First-principles data

formula	space group	system	measured	functional	remark	result
SmNbO4	C2/c	-	band gap = 4.95 eV (monoclinic fergusonite, powder, UV-vis diffuse reflectance)	HSE06	4f levels left out	calculated direct gap Eg^dir 5.35 eV
lithium strontium antimonide (LiSrSb)	Pnma	-	volume = 27.29 Å³/atom (diffraction)	r2SCAN	-	cell volume per atom 28 A^3/atom
potassium thioantimonate	I4̄3m	-	-	r2SCAN	-	magnetic moment per atom 0.0 μ_B/atom
Rb₂KAsF₆	Fm3̄m	-	-	r2SCAN	-	cell volume per atom 19 A^3/atom
SrPd3Si	P4/nmm	-	-	r2SCAN	-	magnetic moment per atom 0.0 μ_B/atom
CdAs2O6	P-31m	-	-	r2SCAN	-	magnetic moment per atom 0.0 μ_B/atom
aluminum vanadium oxide (AlVO₃)	R3̄	-	-	HSE06	-	magnetic moment per atom 0.0 μ_B/atom
ordered Hf₀.₅Ti₂.₅N₂	C2/m	-	-	PBEsol+DMFT at 600 K	-	DMFT magnetic-ion character of the band-edge states (lesser of the two edge values, 0 if there is no gap or a broad band defines it) 0.00 %
fcc iron	-	-	-	r2SCAN	-	ΔHf 0.1 eV/atom
Hf-Pt-Al compound HfPtAl	P6̄2m	element: Al	-	r2SCAN	-	electric field gradient Vzz at the Al site 0.47 10²¹ V/m²; aluminum quadrupole asymmetry parameter 0.89; CQ(²⁷Al) 1.67 MHz; highest nuclear quadrupole resonance frequency of ²⁷Al 0.45 MHz
tin vanadium oxide (SnVO₄)	Cmmm	-	-	spin-polarised G0W0 from HSE06	-	energy of the lowest unoccupied d state relative to the CBM (G0W0 on HSE06) 0.00 eV
SiPN₃	Cc	-	-	r²SCAN+rVV10	-	bulk modulus K 144 GPa
Ca₃GeN₃ (32̄1̄2) surface	R3̄	-	-	r2SCAN	-	valence band maximum below the vacuum level 2.9 eV
hafnium zirconium oxide (Hf₂ZrO)	Cc	(311̄) face	-	r2SCAN	-	surface energy γ 2.0 J/m²
Cu₂GeTeSe₂	Imm2	-	-	r2SCAN	-	ΔHf -0.2 eV/atom
gallium aluminum nitride (GaAl₂N₃)	Cm	-	GaAl2N3 (alloy, P63mc): band gap = 4.87 eV (film, optical transmittance and reflectance)	GW (G0W0 from HSE06)	-	calculated energy gap 5.5 eV